First-principles data

We ran RPBE on TaNbC (P3m1) (remark: doubtful: the k-mesh, or the interpolation on it, may be too coarse) and found that its density of states within about 0.2 eV of the Fermi level is 0.271 states/eV per atom.
When ZrVCN (P4/mmm) is calculated with PBEsol (remark: doubtful), the density of states within about 0.2 eV of the Fermi level is 0.598 states/eV per atom, the mean Fermi velocity is 4.242 10⁵ m/s, the shear modulus (Hill average) is 180.0 GPa, the Young's modulus (Hill average) is 443.4 GPa, the elastic constant C11 is 544.9 GPa and the elastic constant C12 is 219.1 GPa.
We ran revPBE on NbHf2C2N (P3m1) and found that its density of states within about 0.2 eV of the Fermi level is 0.264 states/eV per atom.
When ScBi2TiO6 (R3) (-3% biaxial strain in the (0001) plane) is calculated with PBE, the density of states within about 0.2 eV of the Fermi level is 0.599 states/eV per atom and the mean in-plane stress, positive in tension is -4.364 GPa.
Measurements on Ni (Fm-3m) find an ordered moment of 0.6 μB (for Ni, reduced to saturation at 0 K). We ran RPBE on gamma-nickel and found that its density of states within about 0.2 eV of the Fermi level is 1.832 states/eV per atom, its mean Fermi velocity is 2.615 10⁵ m/s, its spin polarisation near the Fermi level is -81.14 % and its largest spin moment on one atom is 0.705 μB.
When indium monoselenide (P6$_{3}$/mmc) is calculated with revTPSS, the density of states within about 0.2 eV of the Fermi level is 0.327 states/eV per atom and the mean Fermi velocity is 7.848 10⁵ m/s.
We ran LDA on Co$_{5}$Pt$_{2}$Cu (P3m1) (+1.5% (0001) biaxial strain, out-of-plane dimension fixed) and found that its density of states within about 0.2 eV of the Fermi level is 0.942 states/eV per atom, its spin polarisation near the Fermi level is -60.04 % and its largest spin moment on one atom is 1.843 μB.
We ran PBEsol on TaNb$_{2}$C$_{3}$ (Cm) and found that its density of states within about 0.2 eV of the Fermi level is 0.807 states/eV per atom.
When PbSn (R$\bar{3}$m) (initially R3m) is calculated with r2SCAN+rVV10 (remark: doubtful), the density of states within about 0.2 eV of the Fermi level is 0.491 states/eV per atom and the mean Fermi velocity is 15.70 10⁵ m/s.
When TaNbC$_{2}$ (P$\bar{6}$m2) is calculated with vdW-DF-C09, the density of states within about 0.2 eV of the Fermi level is 0.840 states/eV per atom and the mean Fermi velocity is 3.490 10⁵ m/s.
When Ge$_{3}$C (P6$_{3}$mc) (ε$_{biax}$ = +2.25% in the (0001) plane) is calculated with PBE, the density of states within about 0.2 eV of the Fermi level is 0.135 states/eV per atom, the energy relative to the unstrained cell is 8.847 meV/atom and the mean in-plane stress, positive in tension is 3.717 GPa.
When Ta$_{3}$Ru$_{2}$ (P4/mmm) (at a pressure of 3 GPa) is calculated with PBEsol, the density of states within about 0.2 eV of the Fermi level is 0.950 states/eV per atom.
When C40 niobium disilicide is calculated with r2SCAN, the density of states within about 0.2 eV of the Fermi level is 0.337 states/eV per atom.
We ran WC on HfZr (P-6m2) and found that its density of states within about 0.2 eV of the Fermi level is 0.929 states/eV per atom.
We ran PBEsol on beta-elemental mercury and found that its density of states within about 0.2 eV of the Fermi level is 0.244 states/eV per atom, its mean Fermi velocity is 11.62 10⁵ m/s, its elastic constant C11 is 37.48 GPa, its elastic constant C12 is 36.47 GPa, its elastic constant C13 is 32.87 GPa and its elastic constant C33 is 32.06 GPa.
We ran r2SCAN+rVV10 on zirconium diselenide (P$\bar{3}$m1) (keeping the PtSe$_{2}$ lattice) (remark: doubtful: it relaxed to a cell whose proportions differ from the given one's by over 8%) and found that its density of states within about 0.2 eV of the Fermi level is 0.092 states/eV per atom.
We ran PBEsol on Sr$_{2}$TiCoO$_{6}$ (P4/mmm) (+4.5% axial strain along [001] at fixed cross-section) and found that its density of states within about 0.2 eV of the Fermi level is 0.518 states/eV per atom, its spin polarisation near the Fermi level is -89.27 % and its uniaxial stress, positive in tension is 10.35 GPa.
When CsCl-type ZrRu (ε$_{biax}$ = +2.4% in the (001) plane) is calculated with PBEsol, the density of states within about 0.2 eV of the Fermi level is 0.347 states/eV per atom, the mean Fermi velocity is 6.192 10⁵ m/s, the energy relative to the unstrained cell is 23.06 meV/atom and the mean in-plane stress, positive in tension is 8.989 GPa.
When BC$_{2}$As (Pmm2) is calculated with LDA, the density of states within about 0.2 eV of the Fermi level is 0.017 states/eV per atom.
We ran r2SCAN on ScTaMgAs (Pmmn) and found that its density of states within about 0.2 eV of the Fermi level is 0.609 states/eV per atom.
When A15 Cr$_{3}$Ge (ε$_{biax}$ = +2% in the (001) plane) is calculated with PBE, the density of states within about 0.2 eV of the Fermi level is 0.814 states/eV per atom, the energy relative to the unstrained cell is 12.84 meV/atom and the mean in-plane stress, positive in tension is 8.807 GPa.
We ran r2SCAN+D4 on Ga$_{2}$NAs (R3m) and found that its density of states within about 0.2 eV of the Fermi level is 0.144 states/eV per atom.
We ran PBE on IrRhPt$_{6}$ (P$\bar{6}$m2) and found that its density of states within about 0.2 eV of the Fermi level is 1.841 states/eV per atom.
We ran PBE on Ta$_{2}$NbMo$_{2}$C$_{5}$ (I4/mmm) (ε$_{biax}$ = -1% in the (001) plane) and found that its density of states within about 0.2 eV of the Fermi level is 0.379 states/eV per atom, its energy relative to the unstrained cell is 5.740 meV/atom and its mean in-plane stress, positive in tension is -8.484 GPa.